At the r²SCAN shifted to the HSE06 gap level, Ti2Sr2SbAsOF2 [I4mm] shows a RI (long-wavelength limit) of 4.57, an ε_inf of 20.9, a real refractive index (589 nm) of 2.61, a Δn (long-wavelength limit) of 2.492, an optical birefringence at 589 nm of 0.717 and a direct-transition absorption onset at α = 1 × 10⁴ cm⁻¹ of 0.51 eV.
At the r²SCAN shifted to the HSE06 gap level, SnCa6O8 [Fm-3m] shows a RI (long-wavelength limit) of 1.79, an ε_inf of 3.22, a real refractive index (589 nm) of 1.82, an Abbe coefficient of 42, a direct-transition absorption onset at α = 1 × 10⁴ cm⁻¹ of 4.94 eV and a calculated absorption onset energy minus bandgap of 0.03 eV.
According to r²SCAN shifted to the HSE06 gap, Bi4AgF13 [I-4] has a RI (long-wavelength limit) of 1.78, an ε_inf of 3.18, a real refractive index (589 nm) of 1.81, a Δn (long-wavelength limit) of 0.010, an optical birefringence at 589 nm of 0.011 and an Abbe coefficient of 48.
At the r²SCAN+rVV10 shifted to the HSE06 gap level, PuMgKBr6 [P-31c] shows a RI (long-wavelength limit) of 1.70, an ε_inf of 2.89, a real refractive index (589 nm) of 1.72, a Δn (long-wavelength limit) of 0.033, an optical birefringence at 589 nm of 0.036 and an Abbe coefficient of 43.
When GeS (Pnma) is measured, the refractive index is 3.267 (at 589 nm) and the electronic permittivity is 14.8 (along c). According to r²SCAN+rVV10 shifted to the HSE06 gap, alpha-GeS has a RI (long-wavelength limit) of 3.21, an ε_inf of 10.3, a real refractive index (589 nm) of 3.74, a Δn (long-wavelength limit) of 0.064, an optical birefringence at 589 nm of 0.202 and a direct-transition absorption onset at α = 1 × 10⁴ cm⁻¹ of 2.37 eV.
According to r²SCAN+rVV10 shifted to the HSE06 gap, PrHI2 [R3m] has a RI (long-wavelength limit) of 2.29, an ε_inf of 5.25, a real refractive index (589 nm) of 2.40, a Δn (long-wavelength limit) of 0.024, an optical birefringence at 589 nm of 0.038 and an Abbe coefficient of 16.
According to r²SCAN+rVV10 shifted to the HSE06 gap, AlAsS4 [P-42c] has a RI (long-wavelength limit) of 2.23, an ε_inf of 4.99, a real refractive index (589 nm) of 2.34, a Δn (long-wavelength limit) of 0.059, an optical birefringence at 589 nm of 0.048 and an Abbe coefficient of 14.
At the r²SCAN shifted to the HSE06 gap level, Y6ZnGe2S14 [P3] shows a RI (long-wavelength limit) of 2.56, an ε_inf of 6.55, a real refractive index (589 nm) of 2.71, a Δn (long-wavelength limit) of 0.035, an optical birefringence at 589 nm of 0.042 and an Abbe coefficient of 14.
According to r²SCAN shifted to the HSE06 gap, ZrCa7N6 [Ibam] has a RI (long-wavelength limit) of 2.34, an ε_inf of 5.47, a real refractive index (589 nm) of 2.52, a Δn (long-wavelength limit) of 0.053, an optical birefringence at 589 nm of 0.057 and a direct-transition absorption onset at α = 1 × 10⁴ cm⁻¹ of 2.53 eV.
At the r²SCAN shifted to the HSE06 gap level, zircon-type CeSiO4 shows a RI (long-wavelength limit) of 2.09, an ε_inf of 4.36, a real refractive index (589 nm) of 2.22, a Δn (long-wavelength limit) of 0.054, an optical birefringence at 589 nm of 0.049 and an Abbe coefficient of 9.1.
At the r²SCAN+rVV10 shifted to the HSE06 gap level, Ag2PtCl6 [R-3] shows a RI (long-wavelength limit) of 2.20, an ε_inf of 4.86, a real refractive index (589 nm) of 2.35, a Δn (long-wavelength limit) of 0.088, an optical birefringence at 589 nm of 0.118 and an Abbe coefficient of 8.4.
At the r²SCAN+U shifted to the HSE06 gap level, Bi6VO16P2 [C2] shows a RI (long-wavelength limit) of 2.14, an ε_inf of 4.56, a real refractive index (589 nm) of 2.19, a Δn (long-wavelength limit) of 0.078, an optical birefringence at 589 nm of 0.094 and an Abbe coefficient of 29.
According to r²SCAN shifted to the HSE06 gap, Mo3Mg2Tl2O12 [P2_13] has a RI (long-wavelength limit) of 1.97, an ε_inf of 3.87, a real refractive index (589 nm) of 2.02, an Abbe coefficient of 27, a direct-transition absorption onset at α = 1 × 10⁴ cm⁻¹ of 5.24 eV and a calculated absorption onset energy minus bandgap of 0.01 eV.
According to r²SCAN shifted to the HSE06 gap, AlCdBO4 [I-4] has a RI (long-wavelength limit) of 1.71, an ε_inf of 2.91, a real refractive index (589 nm) of 1.73, a Δn (long-wavelength limit) of 0.010, an optical birefringence at 589 nm of 0.010 and an Abbe coefficient of 54.
At the r²SCAN+rVV10 shifted to the HSE06 gap level, C16H16O5 [P2_1] shows a RI (long-wavelength limit) of 1.76, an ε_inf of 3.09, a real refractive index (589 nm) of 1.81, a Δn (long-wavelength limit) of 0.203, an optical birefringence at 589 nm of 0.253 and an Abbe coefficient of 18.
At the r²SCAN+U+rVV10 shifted to the HSE06 gap level, Cs2CaVCl6 [Fm-3m] shows a RI (long-wavelength limit) of 1.72, an ε_inf of 2.97, a real refractive index (589 nm) of 1.74, an Abbe coefficient of 46, a direct-transition absorption onset at α = 1 × 10⁴ cm⁻¹ of 5.25 eV and a calculated absorption onset energy minus bandgap of 0.99 eV.
At the r²SCAN+U+rVV10 shifted to the HSE06 gap level, NiMgCsCl6 [C2] shows a RI (long-wavelength limit) of 1.96, an ε_inf of 3.84, a real refractive index (589 nm) of 1.25, a Δn (long-wavelength limit) of 0.452, an optical birefringence at 589 nm of 0.639 and a direct-transition absorption onset at α = 1 × 10⁴ cm⁻¹ of 1.51 eV.
At the r²SCAN shifted to the HSE06 gap level, Mg2AlPaS6 [R3] shows a RI (long-wavelength limit) of 2.50, an ε_inf of 6.25, a real refractive index (589 nm) of 2.68, a Δn (long-wavelength limit) of 0.020, an optical birefringence at 589 nm of 0.022 and an Abbe coefficient of 9.8.
At the r²SCAN+rVV10 shifted to the HSE06 gap level, chalcopyrite MgGeSb2 shows a RI (long-wavelength limit) of 3.55, an ε_inf of 12.6, a real refractive index (589 nm) of 3.53, a Δn (long-wavelength limit) of 0.093, an optical birefringence at 589 nm of 0.537 and a direct-transition absorption onset at α = 1 × 10⁴ cm⁻¹ of 1.20 eV.
At the r²SCAN shifted to the HSE06 gap level, HgSrLi2F8 [P-1] shows a RI (long-wavelength limit) of 1.92, an ε_inf of 3.70, a real refractive index (589 nm) of 2.54, a Δn (long-wavelength limit) of 0.884, an optical birefringence at 589 nm of 2.105 and a direct-transition absorption onset at α = 1 × 10⁴ cm⁻¹ of 1.56 eV.
According to r²SCAN+rVV10 shifted to the HSE06 gap, AuHgKS2 [P2/c] has a RI (long-wavelength limit) of 2.39, an ε_inf of 5.71, a real refractive index (589 nm) of 2.56, a Δn (long-wavelength limit) of 0.082, an optical birefringence at 589 nm of 0.123 and a direct-transition absorption onset at α = 1 × 10⁴ cm⁻¹ of 2.93 eV.
At the r²SCAN+rVV10 shifted to the HSE06 gap level, OsTlCsCl6 [C2] shows a RI (long-wavelength limit) of 1.97, an ε_inf of 3.87, a Δn (long-wavelength limit) of 0.257, an optical birefringence at 589 nm of 1.173, a direct-transition absorption onset at α = 1 × 10⁴ cm⁻¹ of 1.45 eV and a calculated absorption onset energy minus bandgap of 0.03 eV.
According to r²SCAN+rVV10 shifted to the HSE06 gap, MgC20N2F28 [P-1] has a RI (long-wavelength limit) of 1.57, an ε_inf of 2.47, a real refractive index (589 nm) of 1.59, a Δn (long-wavelength limit) of 0.218, an optical birefringence at 589 nm of 0.242 and an Abbe coefficient of 36.
According to r²SCAN shifted to the HSE06 gap, LiLaS2 [P21/c] has a RI (long-wavelength limit) of 2.37, an ε_inf of 5.59, a real refractive index (589 nm) of 2.49, a Δn (long-wavelength limit) of 0.037, an optical birefringence at 589 nm of 0.042 and an Abbe coefficient of 14.
According to r²SCAN shifted to the HSE06 gap, KF3 [P2_12_12_1] has a RI (long-wavelength limit) of 1.75, an ε_inf of 3.05, a real refractive index (589 nm) of 1.83, a Δn (long-wavelength limit) of 0.557, an optical birefringence at 589 nm of 0.660 and an Abbe coefficient of 11.
At the r²SCAN+U shifted to the HSE06 gap level, Fr2VOF4·H2O [C2/c] shows a RI (long-wavelength limit) of 1.60, an ε_inf of 2.55, a real refractive index (589 nm) of 1.61, a Δn (long-wavelength limit) of 0.114, an optical birefringence at 589 nm of 0.122 and an Abbe coefficient of 62.
According to r²SCAN shifted to the HSE06 gap, In2Pt2O7 [Fd-3m] has a RI (long-wavelength limit) of 2.46, an ε_inf of 6.04, a real refractive index (589 nm) of 2.56, an Abbe coefficient of 19, a direct-transition absorption onset at α = 1 × 10⁴ cm⁻¹ of 4.11 eV and a calculated absorption onset energy minus bandgap of 0.28 eV.
At the r²SCAN+U shifted to the HSE06 gap level, NiP3O9 [Pccn] shows a RI (long-wavelength limit) of 1.98, an ε_inf of 3.93, a real refractive index (589 nm) of 2.58, a Δn (long-wavelength limit) of 0.249, an optical birefringence at 589 nm of 0.463 and a direct-transition absorption onset at α = 1 × 10⁴ cm⁻¹ of 2.26 eV.
According to r²SCAN shifted to the HSE06 gap, Ga3RbP6O20 [C222_1] has a RI (long-wavelength limit) of 1.58, an ε_inf of 2.48, a real refractive index (589 nm) of 1.59, a Δn (long-wavelength limit) of 0.006, an optical birefringence at 589 nm of 0.006 and an Abbe coefficient of 82.
According to r²SCAN shifted to the HSE06 gap, PtZnNa2O4 [P2/m] has a RI (long-wavelength limit) of 2.10, an ε_inf of 4.40, a real refractive index (589 nm) of 2.17, a Δn (long-wavelength limit) of 0.198, an optical birefringence at 589 nm of 0.221 and an Abbe coefficient of 22.
At the r²SCAN+rVV10 shifted to the HSE06 gap level, PaPdBr6 [C2/m] shows a RI (long-wavelength limit) of 2.32, an ε_inf of 5.37, a Δn (long-wavelength limit) of 0.531, an optical birefringence at 589 nm of 0.788, a direct-transition absorption onset at α = 1 × 10⁴ cm⁻¹ of 1.94 eV and a calculated absorption onset energy minus bandgap of 0.02 eV.
According to r²SCAN shifted to the HSE06 gap, Cd2GeO4 [Fddd] has a RI (long-wavelength limit) of 1.94, an ε_inf of 3.77, a real refractive index (589 nm) of 2.00, a Δn (long-wavelength limit) of 0.030, an optical birefringence at 589 nm of 0.027 and an Abbe coefficient of 20.